Computed values

crystal; symmetry; case; measured; method; remark; result
monoclinic HfMoCN; Pm; (001) in-plane biaxial strain of +1%; -; GGA-PBEsol; -; "density of states within about 0.4 eV of the Fermi level 0.351 states/eV per atom; energy relative to the unstrained cell 3.492 meV/atom; mean in-plane stress, positive in tension 4.821 GPa"
rhombohedral ZrTiN2; R-3m; (0001) in-plane biaxial strain of -1.2%; -; GGA-PBE; -; "lattice constant a 3.102 Å; lattice constant c 15.45 Å; density 6.465 g/cm³; mean distance to the nearest neighbour 2.181 Å; shortest distance from Zr to its first shell of neighbours 2.260 Å; longest distance from Zr to its first shell of neighbours 2.260 Å"
cubic Mn3Fe5; Im-3m; -; -; MEAM (force field); -; bulk modulus 160 GPa
orthorhombic PtNiGe2; Pmn2_1; ε_[010] = -2%, uniaxial; -; GGA-PBE; -; density of states within about 0.2 eV of the Fermi level 0.343 states/eV per atom
cubic Y4As2Te3; P-43m; -; -; PET-MAD-S 1.6 (machine-learned potential); -; formation energy -1.09 eV per atom
CuAsPCl; P3m1; on the lattice of CuSbPCl; -; GW (G0W0 from PBE); doubtful: the step to a band edge, which was taken from another method's bands, may not hold here; theoretical band gap 0.48 eV
trigonal silica; P3_121; (0001) in-plane biaxial strain of +3.6%; "unstrained SiO2 (quartz, P3121): refractive index = 1.544 (optical frequencies), size of the birefringence = 0.0091 (single crystal, at 589 nm, positive uniaxial); unstrained SiO2 (α-quartz, P3121): electronic permittivity = 2.4"; GGA-PBEsol; -; "lowest optical phonon at the zone centre (negative if imaginary) 98.27 cm⁻¹; mean electronic relative permittivity 2.408; long-wavelength refractive index (mean over directions) 1.552; birefringence (extraordinary less ordinary index) -0.003"
ScTeCl; -; two-dimensional structure, constrained to the GaTeCl lattice; -; HSE; -; theoretical band gap 2.85 eV
tetragonal Cs6CdZnBr10; I-42m; (001) in-plane biaxial strain of +3%; -; PBE+D3; -; theoretical smallest direct gap 3.284 eV
rhombohedral yttrium oxide; R-3c; pressurized to 2 GPa; Y2O3 (Ia-3) at ambient pressure: band gap = 5.6 eV (approximate value); GGA-PBEsol; -; theoretical smallest direct gap 4.564 eV
SrCaRu2O6; P4/mmm; at 8 GPa; -; DFT-LDA; doubtful; "density of states within about 0.2 eV of the Fermi level 0.865 states/eV per atom; largest spin moment on one atom 0.412 μB"
trigonal Cd3ZnS3Se; P3m1; -; -; DFT-LDA; -; volume 23.7 Å³ per atom
L12 Ni3Pt; Pm-3m; -; -; GGA-PBEsol; -; lowest optical phonon at the zone centre (negative if imaginary) 159.3 cm⁻¹
hexagonal Nb3Co3Ge2Si; P-62m; (10-10) in-plane biaxial strain of -2%; -; GGA-PBE; -; magnetic moment 0.17 μB per atom
orthorhombic ScAlN2; Pna2_1; -; -; MACE-MPA-0 (machine-learned potential); -; formation energy -1.54 eV per atom
Cd3HgSeSTe2; P3m1; -; -; MACE-MPA-0 (machine-learned potential); -; volume 32.6 Å³ per atom
tetragonal vanadium dioxide; I4_1/amd; -; VO2 (P21/c): volume = 9.79 Å³/atom (diffraction); GGA-PBEsol; -; volume 10.6 Å³ per atom
W2MoO9; Cmmm; -1% biaxial strain in the (010) plane; -; vdW-DF-cx; -; "energy relative to the unstrained cell 4.769 meV/atom; mean in-plane stress, positive in tension -5.137 GPa"
beta-cobalt; -; -; a = 3.55 Å (fcc, 298 K), density = 8.8 g/cm³ (fcc, 298 K); GGA-PBEsol; -; "lattice constant a 3.476 Å; density 9.323 g/cm³; mean distance to the nearest neighbour 2.458 Å; shortest distance from Co to its first shell of neighbours 2.458 Å; longest distance from Co to its first shell of neighbours 2.458 Å"
orthorhombic VRuNb2O8; Immm; -; -; GGA-PBEsol; doubtful; longest distance from Ru to its first shell of neighbours 2.033 Å
trigonal Cd4Zn2S3Se3; P3m1; -; -; rSCAN; doubtful: it includes the strain energy of another functional's geometry; formation energy -0.77 eV per atom
orthorhombic La2WO6; P2_12_12_1; -; -; r²SCAN; -; longest distance from La to its first shell of neighbours 2.686 Å
hexagonal molybdenum mononitride; P6_3/mmc; (0001) in-plane biaxial strain of -0.8%; -; DFT-LDA; -; density of states within about 0.2 eV of the Fermi level 0.396 states/eV per atom
trigonal In4TeSe2S; P3m1; -; -; MACE-MPA-0+D3(BJ) (machine-learned potential); -; lowest optical phonon at the zone centre (negative if imaginary) 15.55 cm⁻¹
cubic Cs2CuInI6; Fm-3m; -; -; GGA-PBE; -; "lattice constant a 11.78 Å; density 4.894 g/cm³; mean distance to the nearest neighbour 3.137 Å; shortest distance from Cu to its first shell of neighbours 2.857 Å; longest distance from Cu to its first shell of neighbours 2.857 Å"
monoclinic GeBiSbTe4; P2; -; -; SevenNet-l3i5 (machine-learned potential); -; lowest optical phonon at the zone centre (negative if imaginary) -40.69 cm⁻¹
tetragonal Ca2SbTaO6; I4/m; pressurized to 4 GPa; -; PET-OMat-S (machine-learned potential); -; volume 13.6 Å³ per atom
rhombohedral LaBiAl2O6; R32; -; -; PBE0@PBE; -; theoretical band gap 4.58 eV
tetragonal Co4Al3Fe; P4/mmm; ordered P4/mmm structure with 33% unlike-atom pairs; -; GGA-PBE; -; volume 11.6 Å³ per atom
3C-silicon carbide; -; -; smallest direct gap = 6.0 eV (cubic, 300 K); DFT-LDA; -; theoretical smallest direct gap 4.513 eV
monoclinic BaZrAl4Ge4; P2/m; (001) in-plane biaxial strain of -1%; -; GGA-PBEsol; -; density of states within about 0.2 eV of the Fermi level 0.412 states/eV per atom
Co2NiSi6; P-3m1; -; -; optB88-vdW; -; volume 13.0 Å³ per atom